r²SCAN gives Ni2Ta9S6 (P-62m) a volume of 17.8 Å³/atom.

HSE06 predicts that Mg7CdTa16O48 (Fmmm) has a density ρ of 7.90 g/cm³ and an energy above the convex hull of competing phases of 9 meV/atom.

r²SCAN predicts that Bi2Sc5Si2 (Cmce, no. 64) has a density ρ of 5.79 g/cm³, an energy above the convex hull of competing phases of -15 meV/atom, a cohesive energy Ec of 4.63 eV/atom and an electronic density of states at the Fermi level N(EF) of 0.57 per eV per atom.

r²SCAN gives Co3Ge2Si (P1, no. 1) a density ρ of 8.42 g/cm³, an energy above the convex hull of competing phases of 79 meV/atom, a cohesive energy Ec of 4.58 eV/atom and an electronic density of states at the Fermi level N(EF) of 0.20 per eV per atom.

r²SCAN predicts that GaO6Sb3 (Cmc2_1, no. 36) has a density ρ of 5.49 g/cm³, an energy above the convex hull of competing phases of 144 meV/atom and a cohesive energy Ec of 4.18 eV/atom.

r2SCAN+rVV10 gives SnF4 (I4/mmm) a volume of 12.7 Å³/atom. Experimentally, it has a volume of 13.01 Å³/atom (diffraction).

r²SCAN predicts that Ge3Sc5 (P6_3/mcm, no. 193) has a proportion of the equilibrium crystal habit covered by {0001} faces of 1.5 %.

r²SCAN gives the (111) surface plane of AuO8ScW2 (P2/c, no. 13) a surface energy σ of 0.44 J/m^2.

HSE06 predicts that ordered Mg0.4Cd0.2Zn0.4Te (I-4m2, no. 119) has a calculated bandgap of 2.33 eV.

r2SCAN+rVV10 predicts that BaCu2Sb2 (P4/nmm, no. 129) has a magnetic moment of 0.00 μB per atom.

r2SCAN+U gives Ca15Cu16ZnO32 (C2/m) a volume of 11.6 Å³/atom.

r²SCAN predicts that Lu4MnS7 (Cm, no. 8) has a largest local moment of 4.34 μB, a magnetization of 0.00 T and an energetic preference for ferromagnetism over the lowest-lying alternative ordering of -10 meV per magnetic atom.